Simulation summary

formula & method & volume [Å³ per atom] & observed \\
\hline
3C-AlN & PBEsol & 10.5 & AlN (P63mc): volume = 10.43 Å³/atom (diffraction) \\